Computed values

GGA-PBEsol gives LiPt<sub>2</sub>V (P4/mmm, no. 123) a D<sub>calc</sub> of 13.97 g/cc, an average nearest-neighbour interatomic distance of 2.618 Å, a lattice parameter along the a axis of 2.756 Å and a mean bond length between the V site and its 12 nearest neighbours of 2.670 Å.
GGA-PBEsol gives SrTa2O6 (P-31m) (+2.4% biaxial strain in the (10-10) plane, other dimensions held) (remark: doubtful) a direction-averaged hole mass m<sub>h</sub> (harmonic mean) of 4.183 mₑ.
GGA-PBEsol gives Co<sub>2</sub>IrZr<sub>3</sub> (P-3m1, no. 164) a density of states N(E) averaged over approximately E<sub>F</sub> ± 0.4 eV of 0.971 states/eV per atom, a spin polarisation in the vicinity of the Fermi level of -4.70 % and a maximum local spin moment of 1.049 μ_B.
PBEsol+DMFT predicts that O<sub>4</sub>VW (I4<sub>1</sub>md, no. 109) (+3% uniaxial strain along [100]) has a largest lasting magnetic moment of any d shell in the paramagnetic regime of 0.876 μ_B, a max. instantaneous d moment of 1.763 μ_B and a quasiparticle mass renormalisation of 1.719.
GGA-PBEsol gives Al<sub>7</sub>As<sub>7</sub>BiIn (Cm, no. 8) (remark: doubtful) a direction-averaged hole mass m<sub>h</sub> (harmonic mean) of 0.338 mₑ.
r2SCAN+rVV10 gives S<sub>7</sub>Sn<sub>5</sub> (P-3m1, no. 164) (-1.6% biaxial strain in the (0001) plane) an ε<sub>zz</sub> (z normal to the (0001) plane) of 1.728 %.
GGA-PBEsol gives Hf<sub>2</sub>O<sub>8</sub>TiV (Pmmm, no. 47) a magnetic moment per atom of 0.1 Bohr magnetons per atom.
GGA-PBEsol gives chalcopyrite CuGaTe2 (I-42d) (+0.5% uniaxial strain along [110]) a direction-averaged hole mass m<sub>h</sub> (harmonic mean) of 0.094 mₑ, a strain energy per atom of 0.152 meV atom⁻¹ and a stress along the uniaxial loading direction (positive for tension) of 0.364 GPa. In the lab, CuGaTe2 (I-42d) shows a hole mass of 0.65 m_e (powder, doped, 300 K, density-of-states mass from measured Seebeck and Hall data).
LDA predicts that CH4N2Se (P-421m) (remark: doubtful: the result may have an error that comes from the set-up or the analysis) has an electron effective mass of 1.77 mₑ.
PET-OMat-S+D3(BJ) (machine-learned potential) predicts that ordered InGeTe<sub>0.75</sub>S<sub>0.25</sub> (Pm, no. 6) has an atomic volume of 30 Å³ per atom.
HSE gives Co<sub>4</sub>Fe<sub>2</sub>Pd<sub>3</sub> (C2/m, no. 12) a density of states N(E) averaged over approximately E<sub>F</sub> ± 0.2 eV of 0.324 states/eV per atom, a spin polarisation in the vicinity of the Fermi level of -37.22 % and a maximum local spin moment of 3.348 μ_B.
GGA-PBEsol predicts that Ag<sub>3</sub>FrK<sub>2</sub>Sb<sub>2</sub> (R-3m, no. 166) (on the lattice of FrRb2Ag3Sb2) has a bulk modulus of 16 GPa.
SevenNet-0 (machine-learned potential) predicts that NbPtAg3Pd (Pm) (Pm order) has an atomic volume of 17 Å³ per atom.
HSE06+D3 gives BrCN (I4mm, no. 107) (at 4 GPa) a lattice parameter along the a axis of 4.680 Å, a lattice constant c of 5.555 Å, a D<sub>calc</sub> of 2.892 g/cc, an average nearest-neighbour interatomic distance of 1.358 Å and a mean first-shell distance at the Br site of 1.766 Å. Experimentally, BrCN (Pmmn) at ambient pressure has a density of 2.01 g/cm³ (291 K).
GGA-PBEsol gives Bi<sub>6</sub>Pt<sub>4</sub>Sr (C2/c, no. 15) a density of states N(E) averaged over approximately E<sub>F</sub> ± 0.4 eV of 0.306 states/eV per atom.
PET-OMAD-S+D3(BJ) (machine-learned potential) predicts that C<sub>4</sub>H<sub>11</sub>NO<sub>2</sub>Te (Pmn2<sub>1</sub>, no. 31) (at 6 GPa) (remark: without LO-TO splitting) has a highest phonon wavenumber at q = 0 (without LO–TO splitting) of 3190 cm-1.